Q: What does DFT-PBE give for HfNiSi2 in Pmn21?
A: The electronic DOS in a window of about ±0.2 eV centered on the Fermi energy is 0.281 states/eV per atom.

Q: What does DFT (r2SCAN) give for tetradymite (Bi$_{2}$Te$_{2}$S) in R$\bar{3}$m, No. 166?
A: The calculated minimum direct energy gap is 0.577 eV.
Measurements on Bi2Te2S (R-3m) find a band gap of 0.22 eV (polycrystal, from the Seebeck coefficient against temperature).

Task: estimate the DFT-PBEsol result for O$_{Cl}$ in ordered KCl$_{0.5}$Br$_{0.5}$ in R$\bar{3}$m, No. 166 (1 in 7).
Answer: calculated widest DOS gap near the Fermi level E$_{F}$ 3.176 eV and calculated HOMO-LUMO gap 0.624 eV

Task: estimate the DFT-PBE result for the Ni$_{3}$In$_{2}$Sb$_{2}$(010) surface in Cm, No. 8 (4.1 Å film).
Answer: electron work function 4.24 eV

Task: estimate the DFT-PBE result for the CdZnSeTe(11$\bar{2}$0) surface in R3m, No. 160 (10.9 Å film).
Answer: mean nearest-neighbour (NN) spacing 2.548 Å, film thickness measured between the outermost atomic centers 9.132 Å and minimum nearest-neighbour distance 2.406 Å

Task: estimate the DFT-PBEsol result for the PtPdZn$_{2}$(110) surface in Pmmm, No. 47 (8.7 Å film).
Answer: mean nearest-neighbour (NN) spacing 2.594 Å, film thickness measured between the outermost atomic centers 6.837 Å and minimum nearest-neighbour distance 2.560 Å

Task: estimate the PBEsol+D3 result for a nanosheet of CuO.
Answer: electronic DOS in a window of about ±0.4 eV centered on the Fermi energy 0.442 states/eV per atom

Q: What does PBE+D3(BJ) give for Sn$_{Al}$ (site 2 of 4) in ordered AlSe$_{0.75}$S$_{0.25}$ in P3m1, No. 156 (1 in 16)?
A: The unit-cell edge length a is 3.698 Å, the c-axis length is 16.15 Å, the mean dopant-site bond length (CN = 4) is 2.590 Å and the lattice volume change on a per-atom basis is 0.138 %.

Q: What does PBEsol+D3(BJ) give for BAl$_{3}$N$_{4}$ in Pm, No. 6 (remark: doubtful: it includes the strain energy of another functional's geometry)?
A: The enthalpy of formation is -1.27 eV per atom.

Task: estimate the DFT-PBEsol result for the (11-20) surface of BiGaO3 in R3c (8.3 Å film).
Answer: valence band maximum below the vacuum level 6.47 eV

Task: estimate the DFT-PBE result for the Cu$_{4}$TiS$_{4}$(001) surface in I$\bar{4}$2m, No. 121 (21.4 Å film).
Answer: mean nearest-neighbour (NN) spacing 2.314 Å, film thickness measured between the outermost atomic centers 18.83 Å and minimum nearest-neighbour distance 2.251 Å

Q: What does DFT (LDA) give for WSeTe in P6$_{3}$mc, No. 186?
A: The calculated minimum direct energy gap is 1.277 eV.

Q: What does PET-OMAD-S (machine-learned potential) give for AgAuCd2Sb2 in P-4m2?
A: The atomic volume is 23.5 A^3/atom.

Task: estimate the r²SCAN+D3(BJ) result for neutral V$_{Se}$ (site 1 of 2) in Hf$_{2}$SSe$_{2}$Te in P3m1, No. 156 (24-atom cell).
Answer: average outward displacement of the defect's nearest neighbors -0.006 Å and largest displacement magnitude among host-lattice atoms 0.031 Å

Task: estimate the revPBE+D3(BJ) result for In substituting for Pb (site 3 of 3) in ZnPb3O4 in P4mm (16.7% In).
Answer: calculated widest DOS gap near the Fermi level E$_{F}$ 0.738 eV and calculated HOMO-LUMO gap 0.225 eV

Task: estimate the PET-OMat-S (machine-learned potential) result for ordered In$_{0.2}$Ga$_{0.8}$Sb in R3m, No. 160.
Answer: atomic volume 31.3 A^3/atom

Q: What does DFT-PBE give for the Pd$_{4}$Co$_{2}$Si$_{3}$(010) surface in Amm2, No. 38 (10.3 Å film)?
A: The electron work function is 4.63 eV.

Task: estimate the PBE+D3(BJ) result for Ga$_{2}$AlPAs$_{2}$ in P3m1, No. 156.
Answer: hole effective mass (harmonic mean over directions) 0.156 m_0

Q: What does DFT-PBE give for the TaNO(001) surface in C2/m, No. 12 (6.4 Å film)?
A: The valence band maximum below the vacuum level is 6.00 eV.

Task: estimate the HSEsol result for Al$_{3}$GaN$_{2}$P$_{2}$ in Pm, No. 6.
Answer: calculated band-gap energy 0.51 eV

Task: estimate the DFT-PBE result for the ZnInAlO$_{4}$(11$\bar{2}$0) surface in R3m, No. 160 (4.9 Å film).
Answer: mean nearest-neighbour (NN) spacing 1.904 Å, film thickness measured between the outermost atomic centers 3.545 Å and minimum nearest-neighbour distance 1.764 Å

Q: What does DFT-PBE give for P substituting for As in chalcopyrite ZnGeAs2 in I-42d (1 in 16) (remark: doubtful: the k-points may have missed a band edge, or a crossing of bands)?
A: The calculated HOMO-LUMO gap is 0.017 eV.

Q: What does AM05 give for Zr3NbTi4Si8 in Pmm2?
A: The electronic DOS in a window of about ±0.4 eV centered on the Fermi energy is 0.583 states/eV per atom.

Task: estimate the DFT-PBE result for the (111) face of diamond (C) (12.3 Å film, hydrogen-capped).
Answer: valence band maximum below the vacuum level 3.45 eV

Task: estimate the DFT-PBEsol result for the ZrTi$_{2}$N$_{3}$(001) surface in Immm, No. 71 (9.3 Å film) (remark: doubtful: it includes the strain energy of another functional's geometry).
Answer: specific surface energy 2.95 J/m^2

Q: What does DFT-PBE give for Cd$_{Ga}$ in GaP in R3m, No. 160 (under +1.6% of biaxial strain in the (111) plane, 1 in 16)?
A: The unit-cell edge length a is 3.954 Å, the c-axis length is 9.522 Å, the mean dopant-site bond length (CN = 4) is 2.536 Å and the lattice volume change on a per-atom basis is 0.522 %.

Q: What does DFT (r2SCAN) give for ordered Si$_{1.5}$Ge$_{0.5}$C in I$\bar{4}$m2, No. 119?
A: The electronic DOS in a window of about ±0.4 eV centered on the Fermi energy is 0.149 states/eV per atom.

Task: estimate the DFT-PBE result for Al$_{Zn}$ (site 2 of 2) in ordered Mg$_{0.25}$Zn$_{0.75}$O in I$\bar{4}$2m, No. 121 (1 in 12).
Answer: unit-cell edge length a 4.623 Å, c-axis length 9.213 Å, mean dopant-site bond length (CN = 4) 1.815 Å and lattice volume change on a per-atom basis -0.169 %

Task: estimate the HSE06@PBE result for a nanosheet of BiSb$_{3}$Se$_{6}$ in Cm, No. 8 (1 layer).
Answer: valence band maximum below the vacuum level 5.78 eV

Task: estimate the DFT (r2SCAN) result for neutral H$_{i}$ in wurtzite MgTe (36-atom cell) (remark: doubtful: the moment doesn't fit the electron count, so bands are partly filled on this k-mesh).
Answer: M$_{tot}$ per cell 0.644 μ_B and largest on-site spin moment 0.065 μ_B

Q: What does DFT-PBE give for beta-Y$_{2}$Si$_{2}$O$_{7}$?
A: The unit-cell edge length a is 6.917 Å, the unit-cell parameter b is 9.065 Å, the c-axis length is 4.780 Å, the density is 3.919 g/cm3, the mean nearest-neighbour (NN) spacing is 1.755 Å and the lattice parameter β (conventional cell) is 102.0 deg.
In the lab, it shows a = 6.9, b = 8.98, c = 4.72 Å (on the paper's own axes) and a density of 4.02 g/cm³ (β, theoretical (X-ray) density).

Q: What does PET-OMat-S (machine-learned potential) give for Cu substituting for Mn (next to 1 Mg, 1 Mn and 6 Te) in MgMn2Te3 in P-3m1 (1 in 12)?
A: The energy of substitution is 0.21 eV.